Computed values

With LDA, we obtain for CeNiSi2 (Cmcm) (-3% biaxial strain in the (001) plane) a N(E) within ~0.2 eV of E_F of 1.009 states/eV per atom.

With SCAN, we obtain for tetragonal SiPb (I-4m2) a N(E) within ~0.2 eV of E_F of 0.434 states/eV per atom and a mean magnitude of the group velocity on the Fermi surface of 12.36 10⁵ m/s.

With WC, we obtain for a 2D sheet of TiReS2Se2 a N(E) within ~0.2 eV of E_F of 0.340 states/eV per atom.

Calculations on tetragonal FeCo2PtNi4 (P-4m2) with PBEsol yield a N(E) within ~0.2 eV of E_F of 1.061 states/eV per atom, a degree of spin polarisation around E_F of -61.80 % and a maximum spin magnetic moment on a single atom of 2.669 μB.

Calculations on monoclinic Li2CuO2 (C2/c) (uniaxially strained by -1.5% along [100], zero transverse strain) with WC yield a N(E) within ~0.2 eV of E_F of 0.586 states/eV per atom.

With PBE, we obtain for NaFeAs (P4/nmm) (+1% uniaxial strain along [001]) (remark: doubtful) a N(E) within ~0.2 eV of E_F of 0.510 states/eV per atom, a strain energy per atom of 0.165 meV per atom and a uniaxial stress (tension positive) of 0.409 GPa.

Experiment gives unstrained FeNi (alloy, Fm-3m) an ordered moment of 2.6 μB (for Fe, neutron diffuse scattering). Calculations on tetrataenite (FeNi) (uniaxial strain ∥ [110]: -1%) with LDA yield a N(E) within ~0.2 eV of E_F of 0.792 states/eV per atom, a mean magnitude of the group velocity on the Fermi surface of 3.647 10⁵ m/s, a degree of spin polarisation around E_F of -4.49 %, a maximum spin magnetic moment on a single atom of 2.294 μB, a strain energy per atom of 0.525 meV per atom and a uniaxial stress (tension positive) of -1.556 GPa.

Calculations on cubic Au4InAs (F-43m) with PBE (remark: doubtful) yield a N(E) within ~0.2 eV of E_F of 0.381 states/eV per atom.

With rSCAN, we obtain for TaVCN (Pmm2) a N(E) within ~0.2 eV of E_F of 0.642 states/eV per atom.

With revTPSS, we obtain for tetragonal FeRe2CSn (P4/mmm) (remark: not the ground state) a N(E) within ~0.2 eV of E_F of 0.698 states/eV per atom, a degree of spin polarisation around E_F of -22.88 % and a maximum spin magnetic moment on a single atom of 1.424 μB.

Calculations on orthorhombic ordered RuCl2.5Br0.5 (Amm2) (biaxial ε_∥ = +1.5%, (001) plane) with PBE+D3(BJ) yield a N(E) within ~0.2 eV of E_F of 0.761 states/eV per atom and an average in-plane normal stress (+ tensile, − compressive) of 1.014 GPa.

With RPBE, we obtain for trigonal Ga3N2Sb (P3m1) (remark: doubtful) a N(E) within ~0.2 eV of E_F of 0.219 states/eV per atom.

Calculations on trigonal ordered Sn0.5Ge0.5 (P-3m1) with r2SCAN yield a N(E) within ~0.2 eV of E_F of 0.181 states/eV per atom, a mean magnitude of the group velocity on the Fermi surface of 4.384 10⁵ m/s, a Hill-averaged shear modulus G_H of 26.44 GPa, a Young's modulus (Voigt–Reuss–Hill average) of 67.63 GPa, an elastic stiffness constant C11 of 81.15 GPa and an elastic stiffness constant C12 of 35.68 GPa.

Calculations on cubic CrP (Fm-3m) with PBE yield a N(E) within ~0.2 eV of E_F of 0.564 states/eV per atom, a mean magnitude of the group velocity on the Fermi surface of 4.735 10⁵ m/s, a degree of spin polarisation around E_F of 52.56 %, a maximum spin magnetic moment on a single atom of 2.779 μB and a relative energy E_rel (reference: Pnma structure) of 364.8 meV per atom.

Calculations on monoclinic PdNi3Ge2Si2 (Pm) (biaxial ε_∥ = +0.8%, (100) plane) with PBE+rVV10L yield a N(E) within ~0.2 eV of E_F of 0.300 states/eV per atom and an average in-plane normal stress (+ tensile, − compressive) of 1.822 GPa.

With r2SCAN, we obtain for NbO2 (P42/mnm) (on the lattice of VO2) a N(E) within ~0.2 eV of E_F of 0.474 states/eV per atom.